Crystal & Space group & Method & V/N [Å^3/atom] & expt. \\
\hline
rock-salt CsCl & Fm-3m & PBE+D3 & 44 & volume 43.24 Å³/atom (diffraction) \\
In2TeSe & Cm & PET-OMat-S+D3(BJ) (machine-learned potential) & 32 & - \\
MnFeCo2B2 & Fmm2 & PET-OMat-S (machine-learned potential) & 9 & - \\
MgZnSiGeO6 & R3 & GGA-PBE & 10 & - \\
In4AlGaP3As3 & Cm & LDA & 25 & - \\
Mg2InB6 & Cmmm & GGA-PBEsol & 10 & - \\
Al4Sb2AsBi & I-42m & GGA-PBE & 29 & - \\
thallium hexachlorostannate & I4/mmm & PET-OMat-S (machine-learned potential) & 30 & Tl2SnCl6 (Fm-3m): volume 27.53 Å³/atom (diffraction) \\